Computed values

According to DFT-LDA, Pb2SnSTe2 (P-3m1, no. 164) has a shear modulus (Hill average) of 32.95 GPa, a Young's modulus (Hill average) of 82.05 GPa, an elastic constant C11 of 96.04 GPa, an elastic constant C12 of 26.14 GPa, an elastic constant C13 of 40.34 GPa and an elastic constant C33 of 77.30 GPa.
According to GGA-PBEsol, ZrSiC2 (P3m1, no. 156) (ε_biax = -3% in the (0001) plane) has a shear modulus (Hill average) of 33.01 GPa, a Young's modulus (Hill average) of 93.43 GPa, an elastic constant C11 of 310.5 GPa, an elastic constant C12 of 98.76 GPa and an elastic constant C13 of 134.7 GPa.
According to GGA-PBEsol, hexagonal indium mononitride (ε_biax = +2.4% in the (0001) plane) has a shear modulus (Hill average) of 54.27 GPa, a Young's modulus (Hill average) of 141.1 GPa, an elastic constant C11 of 197.9 GPa, an elastic constant C12 of 86.68 GPa, an elastic constant C13 of 77.84 GPa and an elastic constant C33 of 180.9 GPa. In experiments on InN (P63mc), the C11 is 225 GPa (film, grazing-incidence inelastic x-ray scattering), the C13 is 108 GPa (film, grazing-incidence inelastic x-ray scattering) and the C33 is 265 GPa (film, grazing-incidence inelastic x-ray scattering). In experiments on unstrained InN (wurtzite, P63mc), the C12 is 104 GPa (300 K).
At the PET-OMAD-S (machine-learned potential) level, BaMg2P2 (P-3m1) shows a shear modulus (Hill average) of 37.14 GPa, a Young's modulus (Hill average) of 90.49 GPa, an elastic constant C11 of 98.70 GPa, an elastic constant C12 of 32.05 GPa, an elastic constant C13 of 29.88 GPa and an elastic constant C33 of 100.8 GPa.